Calculated properties

Q: What does LDA give for cubic intermetallic TiNi$_{2}$Al (No. 225) (under biaxial strain of +0.8% in the (001) plane)?
A: The average volume per atom is 12 Å^3/atom.

Q: What does HSE give for 27H-carborundum (under biaxial strain of -0.5% in the (0001) plane)?
A: The average volume per atom is 10 Å^3/atom.
In the lab, unstrained SiC (R3m) shows a volume of 10.33 Å³/atom (diffraction).

Q: What does EAM (force field) give for tetragonal intermetallic W$_{4}$Mo$_{3}$ (No. 139) (ε_[110] = +2%, uniaxial)?
A: The average volume per atom is 16 Å^3/atom.

Task: estimate the rev-vdW-DF2 result for ScInSeTe2 (R3m).
Answer: average volume per atom 29 Å^3/atom

Q: What does PET-OMat-S (machine-learned potential) give for rhombohedral Ti$_{5}$VAlC$_{3}$ (titanium vanadium aluminum carbide) (No. 160) (ε_[0001] = -1%, uniaxial)?
A: The average volume per atom is 13 Å^3/atom.

Task: estimate the vdW-DF2 result for Cu2ZnSnS4 (I-4) (-2.4% uniaxial strain along [110]).
Answer: average volume per atom 23 Å^3/atom
As measured, unstrained Cu2ZnSnS4 (I-4) has a volume of 20.02 Å³/atom (293 K, diffraction).

Task: estimate the r²SCAN result for tetragonal Pd$_{5}$Ag$_{2}$As (palladium silver arsenide) (No. 139) (under biaxial strain of -1.5% in the (110) plane).
Answer: average volume per atom 16 Å^3/atom

Q: What does MACE-MPA-0 (machine-learned potential) give for orthorhombic BaMgS$_{2}$ (barium magnesium sulfide) (No. 59)?
A: The average volume per atom is 26 Å^3/atom.

Task: estimate the MACE-MPA-0 (machine-learned potential) result for L10 manganese aluminum (remark: doubtful: it relaxed to a cell whose proportions differ from the given one's by over 8%).
Answer: average volume per atom 13 Å^3/atom

Q: What does r²SCAN give for CoNi2Ge4 (C2/m)?
A: The average volume per atom is 14 Å^3/atom.

Q: What does rev-vdW-DF2 give for Sn3GeSe8 (P-3m1)?
A: The average volume per atom is 25 Å^3/atom.

Q: What does SevenNet-0 (machine-learned potential) give for tetragonal intermetallic Au$_{3}$Ag (No. 139)?
A: The average volume per atom is 18 Å^3/atom.

Task: estimate the LDA result for InGaSe2 (P42/m).
Answer: average volume per atom 33 Å^3/atom

Task: estimate the PET-OMAD-S (machine-learned potential) result for orthorhombic Hf$_{3}$SiC (No. 63) (under biaxial strain of -0.8% in the (001) plane).
Answer: average volume per atom 16 Å^3/atom

Q: What does GGA-PBEsol give for monoclinic intermetallic Ru$_{4}$PtNi (No. 6) (atomic ordering with Pm symmetry)?
A: The average volume per atom is 13 Å^3/atom.

Q: What does BLYP give for CsCl-type plutonium telluride?
A: The average volume per atom is 31 Å^3/atom.
Experiment gives PuTe (Fm-3m) a volume of 29.55 Å³/atom (diffraction).

Task: estimate the GGA-PBEsol result for Os4Rh5 (I4/mmm).
Answer: average volume per atom 14 Å^3/atom

Q: What does r²SCAN give for orthorhombic Au$_{2}$GaGe$_{2}$ (gold gallium germanide) (No. 36)?
A: The average volume per atom is 21 Å^3/atom.

Task: estimate the SevenNet-l3i5 (machine-learned potential) result for Y3FeGa5 (P-62m).
Answer: average volume per atom 20 Å^3/atom

Q: What does SG4 give for trigonal In$_{2}$Al$_{4}$P$_{3}$Sb$_{3}$ (No. 156) (under biaxial strain of -1% in the (0001) plane)?
A: The average volume per atom is 26 Å^3/atom.

Q: What does GAM give for hexagonal Nb$_{4}$TiC$_{3}$ (niobium titanium carbide) (No. 194) (at a pressure of 4 GPa)?
A: The average volume per atom is 13 Å^3/atom.

Task: estimate the PET-OMAD-S (machine-learned potential) result for orthorhombic Hg$_{5}$SnSe$_{5}$Te (No. 25).
Answer: average volume per atom 31 Å^3/atom

Task: estimate the r²SCAN result for Al₃GaInN₇Y₂ (Cm).
Answer: average volume per atom 13 Å^3/atom

Task: estimate the r2SCAN+D3(BJ) result for monoclinic tantalum(IV) telluride (No. 12).
Answer: average volume per atom 27 Å^3/atom
Experimentally, TaTe2 (C2/m) has a volume of 26.32 Å³/atom (diffraction).

Q: What does GGA-PBEsol give for Cs4Tl4Te4SeS (P-1) (-2.25% biaxial strain in the (001) plane)?
A: The average volume per atom is 40 Å^3/atom.

Task: estimate the PET-OMat-S (machine-learned potential) result for rhombohedral GdAlH$_{6}$ (gadolinium aluminum hydride) (No. 166).
Answer: average volume per atom 9 Å^3/atom

Task: estimate the HSE result for tetragonal strontium zirconium trioxide (at a pressure of 6 GPa).
Answer: average volume per atom 13 Å^3/atom
Experiment gives SrZrO3 (Pnma) at ambient pressure a volume of 13.79 Å³/atom (diffraction).

Task: estimate the vdW-DF-C09 result for tetragonal cadmium germanium nitride (No. 122).
Answer: average volume per atom 13 Å^3/atom

Q: What does GGA-PBEsol give for trigonal intermetallic Fe$_{3}$Co$_{2}$ (No. 164) (under biaxial strain of -4.5% in the (0001) plane)?
A: The average volume per atom is 12 Å^3/atom.

Q: What does MACE-MPA-0 (machine-learned potential) give for orthorhombic LiTlO (lithium thallium oxide) (No. 59) (remark: doubtful: it relaxed to a cell whose proportions differ from the given one's by over 8%)?
A: The average volume per atom is 19 Å^3/atom.

Task: estimate the vdW-DF3-opt2 result for trigonal Ge$_{3}$SeTe$_{2}$ (No. 156).
Answer: average volume per atom 26 Å^3/atom

Task: estimate the PET-OMat-S (machine-learned potential) result for orthorhombic Cd$_{2}$HgZnSe$_{4}$ (cadmium mercury zinc selenide) (No. 38).
Answer: average volume per atom 28 Å^3/atom